We ran DFT-PBEsol on Li2FeCoO4 [P2/m] and found that its largest spin moment on one atom is 3.546 μB. We ran DFT-HSE06 on WFe2Al [Fm-3m] (remark: not the ground state) and found that its largest spin moment on one atom is 0.962 μB. We ran DFT-PBE on TiCoCuSb [I41/amd] and found that its largest spin moment on one atom is 1.230 μB. We ran DFT-PBEsol on a sheet of VCrCl6 and found that its largest spin moment on one atom is 2.855 μB. When NbCoSi [Pnma] is calculated with DFT-PBE, the largest spin moment on one atom is 0.000 μB. When Co8Au2Zn3 [I-43m] is calculated with DFT-PBE, the largest spin moment on one atom is 1.690 μB. We ran DFT (LDA) on TaVSe5 [I4mm] (remark: doubtful) and found that its largest spin moment on one atom is 0.000 μB. We ran DFT-PBEsol on cobalt metal [Fm-3m] and found that its largest spin moment on one atom is 1.669 μB. Experiment gives Co (cubic close-packed (fcc), nanocrystalline, Fm-3m) an ordered moment of 1.8 μB (film, 21.6 nm, for Co, 300 K, SQUID magnetometry). When rutile iron difluoride (under biaxial strain of -1% in the (001) plane) is calculated with DFT-PBE (remark: doubtful: it relaxed to a cell whose proportions differ from the given one's by over 8%), the largest spin moment on one atom is 3.512 μB, the energy relative to the unstrained cell is 1.294 meV/atom and the mean in-plane stress, positive in tension is -1.170 GPa. As measured, unstrained FeF2 (rutile, P42/mnm) has an ordered moment of 4.05 μB (powder, for Fe, neutron diffraction). We ran DFT-r2SCAN on Co2RhNiP2 [P-62m] (at 5 GPa) and found that its largest spin moment on one atom is 0.796 μB. When cubic CaVO3 [Pm-3m] (at 9 GPa) is calculated with DFT (LDA) (remark: doubtful), the largest spin moment on one atom is 0.000 μB. We ran PBEsol+U on a 2D sheet of Mn2Cl3Br3 and found that its largest spin moment on one atom is 4.049 μB. When Li4Cu2Fe2O7 [C2/c] is calculated with DFT-r2SCAN, the largest spin moment on one atom is 4.080 μB. When Li2MgCrF7 [Ima2] is calculated with DFT-r2SCAN, the largest spin moment on one atom is 2.870 μB. We ran DFT-r2SCAN on Pb2SnRuO6 [P4/mmm] (at 9 GPa) (remark: doubtful) and found that its largest spin moment on one atom is 1.411 μB. We ran rSCAN on lithium niobate-type TiFeO3 (under biaxial strain of +2.25% in the (0001) plane) and found that its largest spin moment on one atom is 3.746 μB. As measured, unstrained TiFeO3 (ilmenite, R-3) has an ordered moment of 4 μB (for Fe). We ran DFT-HSE06 on calcite-type vanadium(III) borate and found that its largest spin moment on one atom is 1.606 μB. We ran DFT-PBEsol on MnFePdNi5 [P4/mmm] and found that its largest spin moment on one atom is 3.402 μB. We ran DFT-r2SCAN on Mo4AlS8 [F-43m] (under biaxial strain of +1.5% in the (001) plane) and found that its largest spin moment on one atom is 0.171 μB. We ran PBE+U on sodium ferrite [C2/m] (under biaxial strain of +2% in the (001) plane) and found that its largest spin moment on one atom is 4.183 μB. When unstrained NaFeO2 (β, Pna21) is measured, the ordered moment is 4.2 μB (for Fe, 290 K). We ran DFT-PBE on CuAlCr4S8 [F-43m] and found that its largest spin moment on one atom is 2.688 μB. In experiments on it, the ordered moment is 2.2 μB (for Cr, 2 K, powder neutron diffraction). We ran DFT-r2SCAN on Sc2TiFeO6 [Amm2] and found that its largest spin moment on one atom is 3.547 μB. When Mn3TeO6 [R-3] is calculated with TPSS (remark: not the ground state), the largest spin moment on one atom is 4.446 μB. We ran DFT-PBEsol on La2FeAlO6 [R-3] and found that its largest spin moment on one atom is 0.878 μB.